Calculated properties

## Hf3 N4 (Pnma)
r²SCAN results
theoretical bandgap energy: 1.37 eV
observed: Hf3 N4 (I-43d): band gap = 2.05 eV (soft X-ray absorption and emission spectroscopy)

## CuAlBO4 (Pnma), (112) surface
r²SCAN+U results
specific surface energy: 1.27 J/m²

## O3 Si1 Tl2 (P4/n)
r²SCAN results
formation energy: -1.88 eV atom⁻¹
observed: O3 Si1 Tl2 (phase not stated): formation enthalpy = -265 kcal/mol (298 K)

## Co1 Ni2 Pt2 (R-3m)
r²SCAN results
atomic volume: 12.8 Å³/atom

## La8Ti7IrNb7WO48 (P1)
r²SCANh results
theoretical bandgap energy: 1.83 eV

## PbSn3O8 (Immm)
r²SCAN results
formation energy: -1.62 eV atom⁻¹

## ZnBe3Te4 (I-42m), interstitial H
the study of a defect (r²SCAN, against HSE06's band edges) results
defect formation energy for a midgap Fermi level, minimized over the allowed atomic chemical potentials: 1.67 eV

## YMn2Si2 (I4/mmm)
r²SCAN results
atomic volume: 15.8 Å³/atom

## Sb4 Sr1 Zr3 (Fmmm)
r²SCAN results
net spin moment: 0.00 μ_B/atom

## Cu1 S3 Sc1 Zn1 (R3m)
r²SCAN results
formation energy: -1.31 eV atom⁻¹

## Al2 Be1 O4 (Fd-3m), neutral O-site vacancy (V_O)
GGA-PBEsol results
change in net spin moment caused by a single vacancy: 0.00 μB

## B1 Ni6 P2 (P-62m)
r²SCAN results
formation energy: -0.47 eV atom⁻¹